Computed values

AgY₂Ge₂ (P4/mbm, No. 127), +2% biaxial strain in the (100) plane
functional: PET-OMAD-S (machine-learned potential)
atomic volume: 21.3 Å³ per atom

SnGeSe₄, free-standing 2D crystal
functional: HSEsol
electron affinity: 5.43 eV

Zn₂AsBr (R3m, No. 160), +2.25% shear strain between [0001] and [1-100]
functional: r²SCAN
elastic strain energy: 0.215 meV per atom
shear stress τ: 0.116 GPa

Sn₅Ge₃O₈ (Cm, No. 8)
functional: rVV10
cell length a: 5.412 Å
b-axis length: 5.402 Å
unit-cell parameter c: 19.07 Å
density ρ: 5.595 g/cm^3
avg. NN distance rNN: 2.118 Å
conventional unit-cell parameter β: 90.05 degrees

SmCo₂Ge₂ (I4/mmm, No. 139), -2.4% biaxial strain in the (001) plane
functional: GGA-PBEsol
cell length a: 3.840 Å
unit-cell parameter c: 10.53 Å
density ρ: 8.848 g/cm^3
avg. NN distance rNN: 2.443 Å
shortest Co–neighbor distance in the first coordination shell: 2.293 Å
longest Co bond length in the first coordination shell: 2.293 Å
lab value: unstrained SmCo2Ge2 (I4/mmm): a = 4.008, c = 10.14 Å (single crystal, 295 K, single-crystal X-ray diffraction)

K₃TaO₈ (I-42m, No. 121), -1.5% biaxial strain in the (001) plane
functional: GGA-PBEsol
frequency of the lowest Γ-point optical mode (negative values denote imaginary frequencies): 23.62 1/cm
mean high-frequency relative permittivity: 2.763
direction-averaged n(0): 1.662
extraordinary minus ordinary refractive index: 0.011

AlB₃N₂Sb₂ (R3m, No. 160)
functional: MACE-MPA-0 (machine-learned potential)
remark: doubtful: it relaxed to a cell whose proportions differ from the given one's by over 8%
formation energy: 0.17 eV atom⁻¹

Cd2InGaAl2O8 (Pm)
functional: MACE-MPA-0 (machine-learned potential)
atomic volume: 12.0 Å³ per atom

CdHgTe₂ (P4/mmm, No. 123)
functional: GGA-PBEsol
θD^el: 178.3 K

InGaAlP₃ (P3m1, No. 156), on the lattice of InGaAlAs3
functional: GGA-PBEsol
directional harmonic mean hole mass ⟨1/mh*⟩⁻¹: 0.155 m_0

Mg₂ZrTiO₆ (P4/mmm, No. 123)
functional: GGA-PBEsol
me*: 0.27 m_0

Co₂Cu (P-3m1, No. 164), -1% biaxial strain in the (0001) plane
functional: GGA-PBEsol
magnetization M: 1.04 μB per atom

Ba₂HfZrO₆ (R-3m, No. 166), on the lattice of Pb2HfZrO6
functional: GGA-PBEsol
theoretical minimum direct energy gap: 3.312 eV

W₂MoO₉ (Cmmm, No. 65), -1.5% biaxial strain in the (001) plane
functional: HSE06@PBE
theoretical E_gap: 1.87 eV

SiGe₃O₈ (C2, No. 5), +3% uniaxial strain along [100]
functional: optB88-vdW
directional harmonic mean hole mass ⟨1/mh*⟩⁻¹: 2.829 m_0

In2GaAlN4 (Pm), +2% uniaxial strain along [010]
functional: r²SCAN
atomic volume: 13.3 Å³ per atom